[HSE06] ordered In0.5Ga0.5Sb (No. 26): calculated energy band gap = 0.36 eV; vs lab value: In0.5Ga0.5Sb (alloy, F-43m): band gap 0.34 eV
[r2SCAN] Pt4Pd3Al (No. 12), substitutional In impurity at the Al site, 1 of 4 replaced: ΔE_sub = 1.25 eV
[PET-OMat-S (machine-learned potential)] AuAgSn2 (No. 11) (remark: without LO-TO splitting): ω_max(Γ) = 124 cm⁻¹
[r2SCAN] ScPdGa (No. 62): electronic DOS in a window of about ±0.4 eV centered on the Fermi energy = 0.480 states/eV per atom
[PBEsol+DMFT] AgSnMnTe3, thin film exposing the (001) face, ≈9-Å-thick layer with the outermost Te substituted by Se, indices in the ordered crystal's lattice basis: long-time d-shell moment in the paramagnet (maximum over sites) = 4.400 μB, maximum equal-time d-shell moment = 4.474 μB
[PET-OMat-S (machine-learned potential)] ordered Sn0.5GeSi3.5C (No. 8): bulk elastic modulus = 91 GPa
[HSE06] RhCu5 (No. 65), (1 0 0) face, 5.5-Å-thick slab: calculated energy band gap = 0.00 eV
[BEEF-vdW] CoNi (P-6m2), (11-20) surface, 4.9 Å film: electron work function = 4.67 eV
[HSE06] PtAg3 (No. 139): electronic DOS in a window of about ±0.4 eV centered on the Fermi energy = 0.220 states/eV per atom
[PBEsol] Sr2IrN2 (No. 139), neutral Ir vacancy, 25-atom cell, chemical potentials of the pure elements: E_form = 1.91 eV
[r2SCAN] delafossite copper gallium oxide (No. 166): calculated largest eigenvalue gap in the neighborhood of the Fermi level = 1.297 eV, calculated energy separation between the highest filled and lowest empty states = 1.297 eV; vs lab value: band gap 2.55 eV (powder, optical absorption)
[r2SCAN] Sr2GaGeN (P21/m): atomic volume = 23.4 Å3/atom
[r2SCAN] V5B2Ge (I4/mcm), neutral B interstitial, 32-atom cell: max. displacement of host atoms = 0.287 Å
[PBEsol] Nb2Sn (No. 139): min. optical phonon freq. at Γ (imag. as negative) = 165.6 cm⁻¹
[PBEsol] BaPt4Si4, thin film exposing the (100) face, ≈13-Å-thick layer with the outermost Pt substituted by Pd, indices in the ordered crystal's lattice basis: mean NN distance = 2.486 Å, vertical height h between the lowest and highest atoms = 11.35 Å, distance from a substituent to the closest unsubstituted atom of the slab = 2.329 Å
[HSE06] Sc3Ga3Al2N8 (C2/m), O substituting for N (site 2 of 5), 1 in 24: calculated largest eigenvalue gap in the neighborhood of the Fermi level = 2.995 eV, calculated energy separation between the highest filled and lowest empty states = 0.000 eV
[r2SCAN] MnSnSb2O8 (No. 65), (0 1 0) face, 3.4-Å-thick slab (remark: not the ground state): mean NN distance = 1.976 Å, extent of the slab's atomic coordinates along the surface normal = 2.566 Å, shortest interatomic distance d_min = 1.893 Å
[PBEsol] VAu6Cu (No. 47), substitutional Zn impurity at the Cu site, 1 of 4 replaced: electronic DOS in a window of about ±0.4 eV centered on the Fermi energy = 0.695 states/eV per atom, M_tot per cell = 0.000 μB, maximum local spin moment = 2.503 μB
[HISS] copper germanium selenide (No. 36): calculated energy band gap = 1.32 eV; vs lab value: Cu2GeSe3 (monoclinic): band gap 0.78 eV
[PBEsol] W6IrCo (Pm-3), neutral Co-on-Ir antisite, 32-atom cell: electronic DOS in a window of about ±0.4 eV centered on the Fermi energy = 1.076 states/eV per atom, spin polarization ratio near the Fermi energy = -7.55 %, M_tot per cell = 4.332 μB, maximum local spin moment = 1.015 μB
[HSE06] CsNaPbF6 (No. 149), neutral H interstitial, supercell of 27 atoms: calculated largest eigenvalue gap in the neighborhood of the Fermi level = 2.613 eV, calculated energy separation between the highest filled and lowest empty states = 1.606 eV, M_tot per cell = 1 μB, maximum local spin moment = 0.201 μB
[HSE06] ordered AlP0.5As0.5 (No. 156), neutral As self-interstitial, supercell of 64 atoms: calculated energy separation between the highest filled and lowest empty states = 0.000 eV
[LDA] Ca2Ni (No. 62), (0 1 0) face, 9.9-Å-thick slab (remark: doubtful: it includes the strain energy of another functional's geometry): E_surf = 0.85 J/m2
[PBEsol] La2Pd2Te (P4/mbm), (100) surface, 7.8 Å film: electronic DOS in a window of about ±0.2 eV centered on the Fermi energy = 0.649 states/eV per atom